Relaxed structures from a DFT study of Na on Si's site in Si2CN4 (Aea2)

They can include metastable forms and reference structures, such as a clean host or a free molecule. Learned potentials proposed many of the starting structures, and made any amorphous part.

A periodic cell (C24N96NaSi47, charge +2, atomic moments summing to 0.7 μB), relaxed in r2SCAN:
168
Lattice="0 -13.9259 0 0 0 -14.5487 10.9346 -6.963 -7.2743" pbc="T T T"
N 10.307 -17.118 -21.188
Si 7.711 -18.056 -19.436
Si 10.515 -16.861 -19.421
N 8.221 -5.766 -19.426
Si 8.762 -9.727 -19.344
C 8.308 -6.944 -19.143
N 8.435 -8.112 -18.868
N 6.177 -17.795 -18.656
N 8.944 -17.121 -18.69
N 7.52 -10.739 -18.69
N 10.26 -10.222 -18.635
Si 8.736 -16.804 -16.993
Si 7.699 -11.177 -17.026
Si 4.951 -9.905 -17.024
Si 10.451 -9.899 -16.951
Si 6.003 -4.198 -16.974
C 8.163 -14.008 -16.799
N 8.027 -12.811 -16.819
N 8.282 -15.205 -16.725
N 10.877 -8.281 -16.677
N 5.604 -5.926 -16.704
C 10.87 -7.076 -16.631
N 10.854 -19.796 -16.533
C 5.339 -7.054 -16.441
N 6.176 -10.818 -16.26
N 7.531 -17.831 -16.247
N 10.228 -17.139 -16.211
N 8.909 -10.236 -16.242
N 3.439 -10.102 -16.215
N 5.04 -8.252 -16.167
N 4.797 -3.234 -16.205
Si 3.898 -9.111 -14.902
Si 6.015 -11.181 -14.563
N 0.628 -10.327 -14.616
Si 8.73 -9.862 -14.573
Si 2.154 -3.987 -14.574
Si 7.7 -18.159 -14.546
Si 4.987 -16.811 -14.509
Si 10.392 -16.767 -14.531
N 8.268 -8.251 -14.35
N 2.374 -5.671 -14.406
N 5.407 -15.184 -14.268
N 10.731 -15.137 -14.296
C 5.468 -13.98 -14.297
N 5.516 -12.769 -14.27
C 8.196 -7.048 -14.336
C 2.643 -6.827 -14.317
N 8.098 -5.847 -14.273
C 10.921 -13.949 -14.246
N 2.887 -8.021 -14.179
N 0.095 -0.812 -14.088
N 4.84 -10.085 -13.868
N 6.167 -17.85 -13.792
N 8.876 -17.146 -13.794
N 7.534 -10.855 -13.817
N 10.254 -10.149 -13.818
N 0.676 -3.6 -13.785
N 3.456 -3.212 -13.774
C 0.845 -13.851 -13.634
N 1.47 -12.862 -13.272
Si 10.378 -9.701 -12.163
Si 0.508 -4.221 -12.169
Si 8.691 -16.748 -12.13
Si 7.678 -11.131 -12.115
Si 4.802 -9.955 -12.143
N 0.092 -5.876 -12.119
Si 6.041 -4.337 -12.109
Si 3.286 -3.033 -12.075
N 10.653 -8.046 -11.982
C 0.074 -7.082 -12.02
C 10.851 -20.788 -11.878
N 8.207 -15.147 -11.901
C 8.162 -13.94 -11.877
Si 2.054 -11.842 -11.88
N 0.062 -8.29 -11.889
N 5.752 -5.998 -11.873
N 8.11 -12.737 -11.793
N 4.98 -8.293 -11.768
C 5.369 -7.149 -11.84
N 2.906 -15.358 -11.694
N 3.299 -10.58 -11.506
N 7.541 -17.799 -11.368
N 0.618 -11.035 -11.35
N 6.125 -10.817 -11.399
N 8.877 -10.097 -11.381
N 2.042 -4.013 -11.386
N 4.798 -3.4 -11.358
N 10.226 -16.981 -11.34
C 2.743 -14.256 -11.263
N 2.566 -13.115 -10.858
Si 3.167 -10.036 -9.809
Si 7.716 -17.991 -9.674
Si 4.928 -16.838 -9.712
Si 10.328 -16.46 -9.704
Si 6.022 -11.175 -9.702
Si 8.704 -9.632 -9.73
N 2.777 -8.386 -9.702
Si 2.211 -4.355 -9.688
Si 0.436 -11.259 -9.624
N 8.195 -8.001 -9.62
C 2.671 -7.191 -9.584
N 5.239 -15.177 -9.536
N 10.663 -14.819 -9.522
C 5.544 -14.007 -9.487
C 10.817 -13.621 -9.459
C 8.235 -6.814 -9.467
N 5.863 -12.842 -9.392
N 2.562 -5.993 -9.424
N 8.308 -5.617 -9.213
N 8.816 -16.852 -8.97
N 7.517 -10.621 -8.96
N 4.694 -10.305 -8.998
N 3.428 -3.341 -8.957
N 6.18 -17.742 -8.946
N 1.97 -10.899 -8.915
N 10.253 -9.764 -8.915
N 0.704 -3.942 -8.934
Si 8.729 -16.55 -7.285
Si 7.737 -10.913 -7.279
Si 4.867 -9.803 -7.345
Si 6.041 -4.16 -7.277
Si 3.275 -2.886 -7.296
Na 9.628 -19.546 -7.156
Si 2.169 -11.178 -7.223
Si 10.475 -9.435 -7.203
N 5.17 -8.135 -7.223
Si 0.546 -4.199 -7.233
N 2.941 -15.166 -7.114
C 5.48 -6.973 -7.128
C 2.734 -13.981 -7.034
C 8.333 -13.722 -6.967
N 8.22 -12.521 -6.965
N 5.808 -5.814 -6.986
N 8.466 -14.928 -6.901
N 2.53 -12.797 -6.892
N 0.169 -5.799 -6.857
N 6.175 -10.655 -6.567
N 7.56 -17.609 -6.547
N 0.674 -10.747 -6.463
N 3.394 -10.179 -6.496
N 8.907 -9.829 -6.519
N 2.056 -3.803 -6.489
N 4.796 -3.234 -6.525
Si 4.978 -16.75 -4.864
Si 6.012 -11.093 -4.918
Si 0.503 -11.038 -4.77
Si 3.225 -9.743 -4.824
Si 2.199 -4.077 -4.795
C 5.525 -13.929 -4.683
N 5.601 -12.721 -4.679
N 5.456 -15.136 -4.634
N 2.941 -8.089 -4.59
C 2.722 -6.899 -4.556
N 0.098 -12.642 -4.436
N 2.52 -5.712 -4.445
N 4.804 -10.093 -4.137
N 0.694 -3.609 -4.075
N 3.459 -3.106 -4.087
N 1.997 -10.654 -3.967
Si 0.49 -3.865 -2.389
Si 3.325 -2.681 -2.422
Si 2.093 -10.991 -2.253
N 3.11 -14.934 -2.172
C 2.704 -13.794 -2.1
N 0.028 -5.465 -2.063
N 2.298 -12.658 -1.973
N 2.028 -3.544 -1.667
N 0.593 -10.401 -1.489

A periodic cell (C12N48NaSi23, charge +3), relaxed in HSE06 with forces of up to 0.14 eV/Å left:
84
Lattice="10.9346 0 0 5.4673 -6.963 -7.2743 5.4673 6.963 -7.2743" pbc="T T T"
C 16.451 0.02 -14.293
C 11.72 0.081 -13.701
N 12.335 1.047 -13.285
N 19.071 1.254 -12.011
Si 13.024 2.11 -11.932
C 19.191 0.07 -11.806
N 13.784 -1.398 -11.74
N 19.367 -1.107 -11.633
N 11.589 2.926 -11.377
C 13.695 -0.285 -11.337
N 13.582 0.859 -10.931
Si 14.148 4.059 -9.86
Si 13.18 -4.264 -9.768
Si 10.457 -2.955 -9.774
Si 15.781 -2.642 -9.78
Si 8.807 4.278 -9.786
Si 11.454 2.756 -9.654
Si 16.926 3.002 -9.743
Si 7.642 -4.083 -9.565
N 16.127 -1.016 -9.599
C 16.359 0.174 -9.555
N 16.593 1.343 -9.475
N 11.053 1.047 -9.31
C 10.818 -0.092 -9.136
N 11.664 -3.893 -9.016
N 8.94 -3.165 -8.973
N 14.309 -3.139 -9.045
N 12.979 3.157 -8.956
N 7.521 3.388 -9.032
N 10.262 3.768 -8.966
N 15.69 3.997 -8.991
N 10.536 -1.306 -8.927
N 17.033 -3.441 -8.716
Si 9.394 -2.12 -7.692
N 6.019 -3.473 -7.418
Si 14.19 -2.689 -7.4
Si 7.655 2.971 -7.371
Si 11.533 -4.158 -7.309
Si 13.237 2.932 -7.263
Si 10.461 4.154 -7.277
Si 15.931 4.457 -7.276
N 7.879 1.288 -7.172
Na 14.549 -6.121 -7.099
N 13.92 -1.074 -7.073
C 8.113 0.132 -7.11
N 10.809 5.802 -7.071
N 8.321 -1.071 -7.007
C 13.82 0.132 -7.037
N 13.723 1.322 -6.955
N 11.185 -5.755 -6.911
N 5.524 6.144 -6.895
N 15.876 -3.124 -6.748
N 13.098 -3.766 -6.602
N 10.35 -3.073 -6.639
N 6.166 3.358 -6.59
N 11.695 3.196 -6.511
N 8.942 3.77 -6.549
N 14.376 4.05 -6.524
Si 5.996 2.77 -4.973
Si 13.168 -4.052 -4.885
Si 5.094 -2.885 -4.901
Si 10.282 -2.873 -4.931
Si 8.755 3.978 -4.864
C 5.559 -0.073 -4.806
N 5.544 1.129 -4.833
Si 11.527 2.737 -4.843
Si 14.196 4.229 -4.792
N 5.582 -1.281 -4.748
N 11.194 1.084 -4.665
N 10.417 -1.199 -4.602
C 10.815 -0.061 -4.647
N 8.804 -3.528 -4.251
N 11.64 -3.676 -4.173
N 3.514 -3.104 -4.203
N 7.53 2.972 -4.181
N 4.838 3.8 -4.158
N 10.273 3.672 -4.088
N 12.977 3.226 -4.001
N 8.164 -1.258 -2.561
C 8.162 -0.083 -2.376
N 3.085 -1.016 -2.298
C 2.675 0.104 -2.172
N 8.186 1.107 -2.076
N 2.256 1.228 -1.999

A periodic cell (C12N48NaSi23, charge +2, net moment 1 μB), relaxed in HSE06:
84
Lattice="10.9346 0 0 5.4673 -6.963 -7.2743 5.4673 6.963 -7.2743" pbc="T T T"
C 16.436 0.02 -14.301
C 11.727 0.055 -13.692
N 12.327 1.029 -13.275
N 19.069 1.243 -12.042
Si 13.006 2.123 -11.935
C 19.195 0.059 -11.849
N 13.763 -1.39 -11.744
N 19.372 -1.116 -11.657
N 11.571 2.924 -11.379
C 13.69 -0.277 -11.339
N 13.584 0.871 -10.941
Si 14.138 4.063 -9.852
Si 13.186 -4.251 -9.75
Si 10.445 -2.969 -9.774
Si 8.798 4.273 -9.79
Si 15.821 -2.676 -9.744
Si 11.443 2.755 -9.661
Si 16.916 2.986 -9.74
Si 7.595 -4.069 -9.558
N 16.078 -1.008 -9.623
C 16.338 0.167 -9.555
N 16.595 1.337 -9.456
N 11.05 1.039 -9.309
C 10.814 -0.101 -9.136
N 11.655 -3.9 -9.013
N 8.929 -3.164 -8.982
N 14.31 -3.131 -9.033
N 12.968 3.154 -8.956
N 7.507 3.397 -9.025
N 10.249 3.755 -8.963
N 15.682 3.992 -8.991
N 10.532 -1.314 -8.928
N 17.036 -3.495 -8.775
Si 9.371 -2.131 -7.698
N 6.115 -3.412 -7.377
Si 14.223 -2.72 -7.368
Si 7.65 2.987 -7.365
Si 11.517 -4.158 -7.306
Si 13.226 2.913 -7.263
Si 10.456 4.152 -7.279
Si 15.923 4.443 -7.274
Na 14.933 -5.746 -7.192
N 7.895 1.31 -7.172
N 13.902 -1.09 -7.076
C 8.133 0.154 -7.109
N 10.818 5.797 -7.081
N 8.35 -1.043 -6.999
C 13.805 0.112 -7.041
N 13.707 1.307 -6.96
N 11.13 -5.751 -6.917
N 5.534 6.123 -6.898
N 15.81 -3.223 -6.701
N 13.061 -3.756 -6.599
N 10.324 -3.076 -6.641
N 6.161 3.35 -6.58
N 11.682 3.187 -6.513
N 8.935 3.788 -6.543
N 14.372 4.028 -6.529
Si 5.997 2.756 -4.963
Si 13.153 -4.065 -4.894
Si 5.059 -2.904 -4.945
Si 10.274 -2.875 -4.932
Si 8.754 3.986 -4.852
C 5.555 -0.09 -4.794
N 5.555 1.117 -4.829
Si 11.517 2.746 -4.839
Si 14.19 4.213 -4.8
N 5.561 -1.295 -4.725
N 11.179 1.087 -4.666
N 10.424 -1.203 -4.596
C 10.811 -0.061 -4.645
N 11.623 -3.693 -4.172
N 8.79 -3.512 -4.248
N 3.492 -3.119 -4.198
N 7.532 2.972 -4.17
N 4.833 3.789 -4.158
N 10.27 3.688 -4.086
N 12.975 3.216 -4.015
N 8.167 -1.25 -2.533
N 3.112 -1.023 -2.303
C 8.169 -0.075 -2.337
C 2.715 0.106 -2.181
N 8.196 1.116 -2.051
N 2.318 1.232 -2.013

A periodic cell (C12N48NaSi23, charge +1, net moment 2 μB), relaxed in HSE06:
84
Lattice="10.9346 0 0 5.4673 -6.963 -7.2743 5.4673 6.963 -7.2743" pbc="T T T"
C 16.465 0.02 -14.293
N 19.254 1.281 -12.073
N 13.197 1.13 -12.008
C 13.638 0.005 -11.917
C 19.163 0.084 -11.928
N 14.038 -1.122 -11.808
N 19.136 -1.106 -11.768
N 10.222 -2.999 -11.324
N 17.091 3.035 -11.337
Si 7.838 -4.343 -9.733
Si 13.087 -4.131 -9.669
Si 16.938 2.63 -9.659
Si 11.469 2.871 -9.662
Si 14.22 4.134 -9.696
Si 15.876 -3.015 -9.608
Si 10.35 -2.74 -9.625
Si 8.7 4.068 -9.596
N 11.167 1.212 -9.481
C 16.578 -0.269 -9.385
C 10.904 0.048 -9.388
N 16.624 0.937 -9.441
N 16.551 -1.484 -9.295
N 10.635 -1.118 -9.267
N 17.03 -4.463 -9.09
N 11.583 -3.728 -8.919
N 14.364 -3.263 -8.881
N 8.814 -3.192 -8.915
N 7.504 3.041 -8.882
N 12.974 3.26 -8.908
N 15.731 3.69 -8.94
N 10.232 3.759 -8.872
N 16.466 -5.512 -8.542
N 16.328 6.146 -7.646
Si 15.904 4.303 -7.351
N 13.808 -1.045 -7.267
Si 11.462 -4.107 -7.244
Si 8.67 -2.786 -7.24
Si 14.231 -2.712 -7.221
Si 7.653 2.843 -7.175
Si 13.205 2.924 -7.238
Si 10.428 4.163 -7.216
C 13.742 0.139 -7.116
N 11.241 -5.768 -6.985
N 8.333 -1.147 -6.987
N 10.767 5.805 -7.005
C 8.08 0.025 -6.916
N 13.685 1.337 -6.941
N 7.823 1.196 -6.796
N 7.503 -3.804 -6.509
N 12.925 -3.61 -6.479
N 10.177 -3.233 -6.493
N 11.679 3.223 -6.47
N 6.18 3.473 -6.47
N 8.925 3.772 -6.455
N 14.391 4.034 -6.526
N 15.637 -3.057 -6.399
Na 5.148 -5.358 -5.866
Si 7.603 -4.118 -4.828
Si 13.17 -4.063 -4.842
Si 10.411 -2.916 -4.81
Si 4.889 -2.646 -4.806
Si 11.506 2.747 -4.831
Si 5.957 2.987 -4.816
Si 8.778 4.157 -4.78
Si 14.168 4.259 -4.807
N 5.521 1.366 -4.652
N 10.814 -1.282 -4.561
C 11.012 -0.099 -4.621
C 5.39 0.171 -4.569
N 11.22 1.087 -4.621
N 5.248 -1.014 -4.435
N 6.118 -3.679 -4.06
N 8.902 -3.286 -4.057
N 13.018 3.163 -4.072
N 7.479 3.288 -4.051
N 3.388 -3.099 -3.999
N 10.26 3.652 -4.023
C 8.178 -0.005 -2.264
N 2.963 1.071 -2.299
N 7.886 1.159 -2.251
N 8.496 -1.165 -2.234
C 2.892 -0.121 -2.137
N 2.812 -1.293 -1.916
C 11.064 0.257 -0.882

A periodic cell (C12N48NaSi23, net moment 1 μB), relaxed in HSE06:
84
Lattice="10.9346 0 0 5.4673 -6.963 -7.2743 5.4673 6.963 -7.2743" pbc="T T T"
C 16.467 0.02 -14.293
N 19.273 1.288 -12.075
N 13.206 1.141 -11.989
C 13.631 0.01 -11.914
C 19.187 0.09 -11.93
N 14.021 -1.121 -11.817
N 19.159 -1.098 -11.768
N 10.223 -3.004 -11.325
N 17.088 3.025 -11.335
Si 7.774 -4.332 -9.713
Si 13.091 -4.135 -9.671
Si 11.467 2.874 -9.655
Si 14.233 4.128 -9.682
Si 15.913 -3.099 -9.601
Si 10.342 -2.751 -9.628
Si 16.928 2.619 -9.649
Si 8.692 4.088 -9.589
N 11.164 1.213 -9.471
C 16.57 -0.294 -9.396
C 10.902 0.046 -9.391
N 16.629 0.918 -9.445
N 16.53 -1.506 -9.314
N 10.635 -1.121 -9.278
N 17.032 -4.462 -9.143
N 11.586 -3.725 -8.917
N 14.375 -3.289 -8.88
N 8.813 -3.192 -8.914
N 7.503 3.043 -8.885
N 12.974 3.258 -8.904
N 15.733 3.684 -8.934
N 10.228 3.764 -8.871
N 16.537 -5.571 -8.472
N 16.304 6.129 -7.508
Si 15.921 4.4 -7.36
N 13.787 -1.052 -7.292
Si 11.463 -4.103 -7.242
Si 8.667 -2.789 -7.242
Si 14.233 -2.719 -7.23
Si 7.639 2.854 -7.176
Si 13.216 2.932 -7.23
Si 10.428 4.159 -7.212
C 13.733 0.133 -7.134
N 11.241 -5.767 -6.987
N 8.341 -1.143 -6.988
N 13.682 1.331 -6.954
N 10.771 5.805 -7.003
C 8.085 0.03 -6.92
N 7.828 1.201 -6.802
N 7.505 -3.792 -6.488
N 12.925 -3.611 -6.474
N 10.178 -3.232 -6.489
N 11.679 3.221 -6.47
N 6.171 3.474 -6.479
N 8.92 3.775 -6.459
N 14.397 4.033 -6.528
N 15.631 -3.03 -6.391
Na 5.186 -5.349 -5.994
Si 7.603 -4.11 -4.814
Si 13.171 -4.065 -4.836
Si 10.412 -2.916 -4.803
Si 4.883 -2.644 -4.798
Si 11.506 2.755 -4.82
Si 5.957 2.995 -4.832
Si 8.776 4.159 -4.782
Si 14.172 4.256 -4.816
N 11.219 1.083 -4.671
N 5.529 1.366 -4.661
N 10.823 -1.286 -4.561
C 11.016 -0.1 -4.638
C 5.39 0.175 -4.563
N 5.245 -1.011 -4.417
N 6.114 -3.674 -4.051
N 13.02 3.175 -4.075
N 7.476 3.289 -4.052
N 8.905 -3.284 -4.047
N 3.381 -3.092 -3.993
N 10.25 3.658 -4.038
C 8.174 -0.01 -2.27
N 2.974 1.09 -2.31
N 7.866 1.15 -2.264
N 8.489 -1.17 -2.241
C 2.888 -0.098 -2.138
N 2.81 -1.274 -1.914
C 11.022 0.235 -0.84

A periodic cell (C12N48NaSi23, charge -1), relaxed in HSE06 with forces of up to 0.12 eV/Å left:
84
Lattice="10.9346 0 0 5.4673 -6.963 -7.2743 5.4673 6.963 -7.2743" pbc="T T T"
C 16.436 0.038 -14.294
N 19.275 1.287 -12.074
C 19.204 0.089 -11.942
N 14.024 -1.137 -11.806
N 19.17 -1.102 -11.787
C 13.638 0.008 -11.799
N 13.24 1.14 -11.745
N 10.224 -3.018 -11.321
N 17.097 3.027 -11.338
Si 7.778 -4.338 -9.711
Si 13.085 -4.133 -9.668
Si 16.934 2.609 -9.658
Si 11.468 2.88 -9.667
Si 14.24 4.128 -9.694
Si 15.907 -3.109 -9.601
Si 10.326 -2.75 -9.616
Si 8.689 4.077 -9.583
N 16.634 0.907 -9.457
C 16.575 -0.305 -9.41
C 10.88 0.059 -9.383
N 11.15 1.227 -9.412
N 16.531 -1.516 -9.333
N 10.599 -1.107 -9.314
N 17.027 -4.48 -9.159
N 11.589 -3.709 -8.916
N 14.372 -3.291 -8.877
N 8.815 -3.222 -8.901
N 7.505 3.025 -8.885
N 12.972 3.278 -8.908
N 15.737 3.668 -8.936
N 10.229 3.774 -8.87
N 16.498 -5.624 -8.571
N 16.327 6.099 -7.534
N 13.636 -1.037 -7.364
Si 15.939 4.372 -7.363
Si 11.454 -4.074 -7.235
Si 8.623 -2.906 -7.185
Si 14.193 -2.676 -7.234
C 13.66 0.147 -7.178
Si 7.655 2.804 -7.176
Si 13.216 2.947 -7.24
Si 10.423 4.168 -7.213
N 11.191 -5.746 -6.999
N 8.312 -1.198 -6.992
N 13.683 1.341 -6.971
N 10.759 5.817 -6.999
C 8.089 -0.026 -6.926
N 7.862 1.164 -6.813
N 7.545 -3.913 -6.471
N 12.932 -3.626 -6.478
N 10.231 -3.149 -6.494
N 11.687 3.246 -6.469
N 6.183 3.444 -6.479
N 8.921 3.759 -6.46
N 14.412 4.026 -6.53
N 15.586 -2.86 -6.389
Na 5.386 -5.063 -6.237
Si 7.624 -4.121 -4.85
Si 13.182 -4.068 -4.84
Si 10.423 -2.898 -4.808
Si 4.885 -2.622 -4.782
Si 11.512 2.762 -4.824
Si 5.963 2.986 -4.826
Si 8.774 4.162 -4.784
Si 14.181 4.253 -4.818
N 11.238 1.088 -4.703
N 5.527 1.36 -4.664
C 11.038 -0.094 -4.618
N 10.853 -1.275 -4.487
C 5.385 0.175 -4.507
N 5.233 -1 -4.3
N 6.114 -3.675 -4.056
N 8.916 -3.256 -4.055
N 13.025 3.178 -4.077
N 7.484 3.271 -4.055
N 3.379 -3.096 -3.984
N 10.247 3.646 -4.037
N 2.952 1.066 -2.36
C 8.176 -0.008 -2.252
N 8.511 -1.162 -2.219
C 2.87 -0.116 -2.153
N 7.848 1.147 -2.248
N 2.791 -1.287 -1.901
C 11.028 0.201 -0.869

A periodic cell (C12N48NaSi23, charge -2, net moment 1 μB), relaxed in HSE06 with forces of up to 0.18 eV/Å left:
84
Lattice="10.9346 0 0 5.4673 -6.963 -7.2743 5.4673 6.963 -7.2743" pbc="T T T"
C 16.388 0.045 -14.387
C 10.911 -0.358 -13.547
N 10.889 0.519 -12.761
N 13.848 -1.106 -11.971
N 19.249 -1.202 -11.876
C 19.072 -0.015 -11.928
C 13.728 0.083 -11.885
N 18.834 1.158 -11.928
N 13.653 1.278 -11.749
Si 7.663 -4.194 -9.771
Si 13.171 -4.069 -9.715
Si 15.958 -2.904 -9.694
Si 10.399 -2.772 -9.733
Si 16.92 2.774 -9.724
Si 11.483 2.878 -9.727
Si 8.705 4.114 -9.696
Si 14.239 4.201 -9.698
N 10.687 -1.119 -9.49
C 16.441 -0.054 -9.487
C 10.933 0.056 -9.515
N 16.536 1.149 -9.5
N 11.174 1.23 -9.456
N 16.342 -1.243 -9.428
N 17.084 -3.984 -9.194
N 11.648 -3.701 -8.977
N 8.895 -3.193 -9.004
N 14.394 -3.151 -8.965
N 7.509 3.107 -8.96
N 12.985 3.267 -8.964
N 10.235 3.787 -8.956
N 15.726 3.752 -8.968
Na 5.599 -4.95 -7.257
Si 11.487 -4.091 -7.309
Si 8.729 -2.834 -7.337
Si 14.234 -2.724 -7.282
N 13.56 -1.135 -7.253
Si 7.676 2.789 -7.281
Si 13.156 2.879 -7.294
Si 10.399 4.173 -7.295
Si 15.938 4.169 -7.305
C 13.557 0.057 -7.163
N 5.479 5.747 -7.195
N 11.109 -5.734 -7.11
C 8.18 -0.034 -7.052
N 10.729 5.824 -7.076
N 8.266 -1.233 -7.046
N 8.102 1.161 -7.005
N 13.533 1.256 -7.039
N 12.988 -3.742 -6.551
N 8.884 3.794 -6.555
N 14.392 3.834 -6.578
N 7.66 -3.893 -6.511
N 10.245 -3.154 -6.55
N 15.662 -2.911 -6.486
N 6.162 3.1 -6.54
N 11.64 3.248 -6.545
Si 13.136 -4.143 -4.884
Si 10.422 -2.781 -4.864
Si 4.892 -2.749 -4.867
Si 6.024 2.83 -4.854
Si 11.487 2.876 -4.858
Si 8.753 4.208 -4.883
Si 14.228 4.156 -4.906
Si 7.686 -4.092 -4.804
N 10.837 -1.154 -4.666
C 10.946 0.044 -4.699
N 11.049 1.235 -4.701
C 5.441 0.037 -4.465
N 5.725 1.206 -4.521
N 5.164 -1.121 -4.342
N 13.061 3.127 -4.204
N 10.261 3.866 -4.153
N 11.62 -3.774 -4.119
N 6.177 -3.673 -4.106
N 3.413 -3.238 -4.071
N 8.907 -3.081 -4.101
N 7.534 3.251 -4.118
N 4.809 3.826 -4.135
N 2.767 1.154 -2.303
C 2.78 -0.041 -2.243
C 8.241 0.06 -2.194
N 8.026 1.24 -2.191
N 2.806 -1.242 -2.138
N 8.451 -1.119 -2.149

A periodic cell (C12N48NaSi23, charge -3), relaxed in HSE06 with forces of up to 0.13 eV/Å left:
84
Lattice="10.9346 0 0 5.4673 -6.963 -7.2743 5.4673 6.963 -7.2743" pbc="T T T"
C 16.368 0.066 -14.389
C 10.833 -0.32 -13.597
N 10.707 0.597 -12.866
N 13.807 -1.108 -11.964
N 19.268 -1.21 -11.861
C 19.054 -0.03 -11.917
N 18.761 1.132 -11.911
C 13.669 0.08 -11.813
N 13.545 1.255 -11.606
Si 7.677 -4.203 -9.765
Si 13.183 -4.07 -9.714
Si 15.961 -2.904 -9.701
Si 10.395 -2.785 -9.728
Si 16.931 2.774 -9.732
Si 11.491 2.879 -9.745
Si 8.709 4.09 -9.698
Si 14.25 4.187 -9.711
N 10.698 -1.124 -9.525
C 16.447 -0.055 -9.496
C 10.928 0.054 -9.529
N 11.152 1.232 -9.459
N 16.518 1.15 -9.513
N 16.371 -1.245 -9.432
N 17.076 -4.011 -9.238
N 11.662 -3.7 -8.979
N 8.909 -3.222 -8.99
N 14.397 -3.135 -8.967
N 7.516 3.084 -8.954
N 12.988 3.269 -8.964
N 15.74 3.746 -8.967
N 10.242 3.788 -8.957
Si 11.5 -4.067 -7.302
Si 8.715 -2.924 -7.281
Si 14.217 -2.702 -7.282
N 13.472 -1.133 -7.28
Si 7.696 2.756 -7.273
Si 13.158 2.89 -7.296
Si 10.397 4.184 -7.298
Si 15.954 4.157 -7.303
Na 5.701 -4.794 -7.196
C 13.508 0.06 -7.18
N 5.524 5.722 -7.166
N 11.088 -5.714 -7.106
N 8.328 -1.241 -7.102
C 8.228 -0.053 -7.07
N 10.711 5.842 -7.085
N 8.144 1.152 -6.99
N 13.524 1.259 -7.044
N 13.018 -3.771 -6.553
N 10.325 -3.069 -6.566
N 8.885 3.798 -6.554
N 14.407 3.829 -6.573
N 7.702 -3.943 -6.506
N 15.642 -2.803 -6.487
N 6.169 3.075 -6.54
N 11.649 3.276 -6.541
Si 13.143 -4.157 -4.883
Si 7.697 -4.101 -4.882
Si 10.429 -2.768 -4.873
Si 4.905 -2.744 -4.867
Si 11.49 2.885 -4.855
Si 14.24 4.145 -4.899
Si 8.751 4.228 -4.884
Si 6.044 2.813 -4.85
C 10.936 0.055 -4.675
N 11.029 1.248 -4.736
N 10.832 -1.138 -4.578
N 5.752 1.19 -4.501
C 5.437 0.03 -4.429
N 5.129 -1.117 -4.287
N 13.07 3.119 -4.207
N 10.267 3.888 -4.163
N 11.637 -3.754 -4.12
N 6.19 -3.658 -4.112
N 3.434 -3.278 -4.067
N 8.928 -3.108 -4.102
N 7.553 3.239 -4.121
N 4.821 3.805 -4.138
C 2.766 -0.067 -2.27
N 2.761 1.127 -2.343
N 2.78 -1.268 -2.162
N 8.458 -1.125 -2.162
C 8.259 0.058 -2.197
N 8.052 1.24 -2.184

A periodic cell (C12N48NaSi23, charge +3), relaxed in DD-RSH-CAM with forces of up to 0.15 eV/Å left:
84
Lattice="10.9346 0 0 5.4673 -6.963 -7.2743 5.4673 6.963 -7.2743" pbc="T T T"
C 16.451 0.027 -14.319
C 11.674 0.055 -13.667
N 12.261 1.024 -13.242
N 19.043 1.238 -12.02
Si 13.006 2.12 -11.92
C 19.187 0.061 -11.838
N 13.823 -1.385 -11.742
N 19.383 -1.109 -11.695
C 13.712 -0.277 -11.363
N 11.585 2.944 -11.363
N 13.59 0.863 -10.969
Si 13.176 -4.253 -9.765
Si 10.462 -2.952 -9.777
Si 15.778 -2.642 -9.768
Si 14.148 4.055 -9.839
Si 8.793 4.275 -9.778
Si 16.93 2.983 -9.737
Si 7.658 -4.072 -9.555
N 16.117 -1.017 -9.601
C 16.364 0.162 -9.566
Si 11.44 2.769 -9.644
N 16.617 1.32 -9.499
N 11.053 1.042 -9.315
C 10.823 -0.089 -9.148
N 11.672 -3.87 -9.008
N 8.955 -3.152 -8.972
N 14.317 -3.153 -9.035
N 7.514 3.39 -9.018
N 15.686 3.955 -8.976
N 10.545 -1.302 -8.942
N 12.959 3.172 -8.942
N 10.249 3.774 -8.95
N 17.03 -3.437 -8.704
Si 9.419 -2.109 -7.701
N 5.998 -3.466 -7.42
Si 14.183 -2.696 -7.399
Si 7.663 2.98 -7.361
Si 11.533 -4.15 -7.31
Si 13.22 2.918 -7.255
Si 10.456 4.166 -7.264
Si 15.932 4.421 -7.263
N 7.911 1.306 -7.176
Na 14.513 -6.149 -7.113
N 13.92 -1.082 -7.094
C 13.789 0.114 -7.06
C 8.159 0.161 -7.123
N 10.792 5.818 -7.086
N 11.204 -5.759 -6.954
N 8.382 -1.03 -7.029
N 13.657 1.292 -6.985
N 5.502 6.111 -6.865
N 15.868 -3.12 -6.75
N 13.089 -3.759 -6.592
N 10.356 -3.066 -6.636
N 6.18 3.349 -6.575
N 11.692 3.218 -6.493
N 8.944 3.779 -6.536
N 14.383 4.001 -6.514
Si 6.002 2.766 -4.964
Si 13.163 -4.062 -4.882
Si 5.078 -2.883 -4.896
Si 10.295 -2.864 -4.927
Si 8.759 3.984 -4.856
C 5.561 -0.076 -4.804
N 5.594 1.117 -4.831
Si 11.518 2.749 -4.831
Si 14.197 4.213 -4.793
N 5.537 -1.276 -4.75
C 10.828 -0.051 -4.66
N 11.184 1.095 -4.674
N 10.456 -1.189 -4.623
N 11.642 -3.68 -4.162
N 8.819 -3.515 -4.23
N 3.51 -3.126 -4.19
N 7.52 3.009 -4.168
N 10.265 3.674 -4.072
N 4.828 3.772 -4.149
N 12.965 3.241 -3.985
N 8.219 -1.248 -2.524
C 8.174 -0.078 -2.375
N 3.061 -1.019 -2.31
C 2.689 0.107 -2.186
N 8.16 1.11 -2.104
N 2.31 1.239 -2.02
